monoclinic LiSr4GaAs4 (space group #8)
functional: PET-OMat-S (machine-learned potential)
bulk modulus B: 36 GPa

orthorhombic NiPdGe2 (space group #31)
functional: MACE-MPA-0 (machine-learned potential)
bulk modulus B: 119 GPa

HfNb2Mo3N6 (space group P-62m)
functional: DFT (PBEsol)
bulk modulus B: 343 GPa

β-HgS
functional: PET-OMAD-S (machine-learned potential)
bulk modulus B: 58 GPa
expt.: HgS (cinnabar, P3121): bulk modulus 19.4 GPa (powder, compressibility data)

rhombohedral TiSiC2 (space group #160)
functional: MACE-MPA-0 (machine-learned potential)
bulk modulus B: 158 GPa

chalcopyrite ZnSiAs2
functional: PET-OMAD-S+D3(BJ) (machine-learned potential)
bulk modulus B: 79 GPa

cubic Ta3Fe (space group #225)
functional: DFT (r2SCAN)
bulk modulus B: 216 GPa

monoclinic HgZnSnSe2S2 (space group #5)
functional: PET-OMAD-S (machine-learned potential)
bulk modulus B: 31 GPa

trigonal Zr2AlRu3 (space group #164)
functional: DFT (PBEsol)
bulk modulus B: 207 GPa

monoclinic ZnCdBi4O12 (space group #6)
functional: MACE-MPA-0+D3(BJ) (machine-learned potential)
bulk modulus B: 89 GPa

monoclinic KMnS2 (space group #15)
functional: DFT (PBE)
bulk modulus B: 23 GPa

Si2CGe (space group I-42d)
functional: DFT (PBEsol)
bulk modulus B: 133 GPa

monoclinic BaNaCuO2 (space group #15)
functional: MACE-MPA-0 (machine-learned potential)
bulk modulus B: 46 GPa

monoclinic Cd2Zn8TeS5Se4 (space group #6)
functional: PET-OMat-S (machine-learned potential)
bulk modulus B: 56 GPa

ilmenite-type ZnSnO3 (space group #148)
functional: MACE-MPA-0 (machine-learned potential)
bulk modulus B: 151 GPa

triclinic Li2Ga2AlGe (space group #1)
functional: PET-OMat-S (machine-learned potential)
bulk modulus B: 48 GPa